Computed values

* LaMnSbO6 (P312): r²SCAN+rVV10 highest spin moment of any atom 2.640 μ_B
* BaAl2Si2O8 (P-3): r2SCAN unit cell dimension a 5.301 Å, c-axis lattice parameter 7.814 Å, crystallographic density Dx 3.279 g/cm^3, mean NN distance 1.722 Å [expt.: a = 5.25, c = 7.84 Å (X-ray diffraction); BaAl2Si2O8 (celsian, C2/c): density 3.4 g/cm³ (specific gravity)]
* Cu2InGaO4 (Pnnm): PBEsol ΘD (elastic) 397.6 K
* NaScTiPbO6 (R3): PBEsol+U (remark: doubtful) reciprocal of the direction-averaged inverse hole effective mass 1.862 m_e
* YPdAs (F-43m): TM average volume per atom 20.9 Å3/atom
* InAlSe2 (C2/c): PET-OMat-S (machine-learned potential) formation energy from the elements -0.70 eV per atom
* Sc2TeS2 (Cc): HSE06 average volume per atom 23.6 Å3/atom
* SnGeAs2 (I-42d): LDA electronic density of states near the Fermi level (within about 0.4 eV) 0.342 states/eV per atom, highest phonon frequency at q = 0 for the cell used in the calculation 249.6 1/cm
* Mg2CdHgSSe3 (Amm2): LDA+SOC (remark: doubtful: it includes the strain energy of another functional's geometry) Cd3HgSSe3–Mg3HgSSe3 mixing energy (Amm2 endmembers as reference) -2.592 meV per atom
* Sc6Bi2SbS3 (C2/m), uniaxial [010] strain of +1.6%: PBEsol wavenumber of the lowest-lying optical phonon at the Brillouin zone centre (negative if imaginary) 69.99 1/cm
* hafnium mononitride (P63/mmc): PBEsol electronic density of states near the Fermi level (within about 0.4 eV) 0.242 states/eV per atom, orientationally averaged unscreened plasma frequency 5.474 eV, intraband plasma energy for polarisation parallel to the basal plane 3.810 eV, Drude plasma energy ħω_p along the c axis 7.800 eV, ρ × λ (directional average) 12.35 10⁻¹⁶ Ω m², in-plane ρ0 × λ (⊥ c) 27.16 10⁻¹⁶ Ω m² [expt.: HfN (Fm-3m): plasma energy 7.3 eV (film, 295 K, Drude-Lorentz fit to published optical spectra), plasma energy 8.01 eV (film, 295 K, Drude-Lorentz fit to published optical spectra)]
* Sr2ZnO2Cl2 (C2/m): r2SCAN crystallographic density Dx 4.006 g/cm^3, mean NN distance 2.328 Å, unit cell dimension a 11.37 Å, b lattice parameter 3.923 Å, c-axis lattice parameter 7.486 Å, angle between the a and c axes of the conventional cell 121.5 °
* Hf2ZrN (C2): PBEsol electronic density of states near the Fermi level (within about 0.4 eV) 0.615 states/eV per atom, arithmetic mean of the Voigt and Reuss shear moduli 76.56 GPa, Young's modulus (Voigt–Reuss–Hill average) 197.4 GPa, highest phonon frequency at q = 0 for the cell used in the calculation 528.6 1/cm, Hf3N–Zr3N mixing energy (P6322 endmembers as reference) 1.115 meV per atom, polycrystalline Poisson's ratio ν (Hill average) 0.289
* Mg5CdIr4Ag2 (I4/mmm): PBEsol electronic density of states near the Fermi level (within about 0.4 eV) 0.394 states/eV per atom, highest phonon frequency at q = 0 for the cell used in the calculation 342.4 1/cm, Mg3Ir2Ag–Cd3Ir2Ag mixing energy (P4/mmm endmembers as reference) 12.71 meV per atom
* Nb8AsP7 (Cmm2): PBEsol bulk modulus B 200 GPa
* Ti4ZrV3Ge4 (I-42m): r2SCAN bulk modulus B 146 GPa
* corundum-type In2O3 (R-3c), -0.75% biaxial strain in the (11-20) plane: PBEsol (remark: doubtful) average high-frequency dielectric constant 5.120, direction-averaged n(0) 2.263 [expt.: unstrained In2O3 (Ia-3): electronic permittivity 3.95, refractive index 1.958]
* Cr3N2 (R-3m): r2SCAN (remark: doubtful) formation energy from the elements -0.39 eV per atom
* SnTi2CGe2 (I-4m2): HSE06 (remark: doubtful: it relaxed to a cell whose proportions differ from the given one's by over 8%; without LO-TO splitting) highest Γ-point phonon frequency 537 1/cm
* LuCuO2 (R-3m): HSE06 theoretical minimum direct energy gap 4.133 eV
* SrIr2O6 (P-31m): HSE06 highest spin moment of any atom 0.001 μ_B
* Ba2SrIn (P4mm): PBEsol bulk modulus B 14 GPa
* BiTeS (C2/m), uniaxial [010] strain of +2.4%: PBEsol wavenumber of the lowest-lying optical phonon at the Brillouin zone centre (negative if imaginary) 28.37 1/cm
* NaLiSe (P4/nmm): vdW-DF-cx reciprocal of the direction-averaged inverse hole effective mass 0.606 m_e, arithmetic mean of the Voigt and Reuss shear moduli 20.82 GPa, Young's modulus (Voigt–Reuss–Hill average) 50.66 GPa, elastic constant C11 64.39 GPa, elastic constant C12 7.69 GPa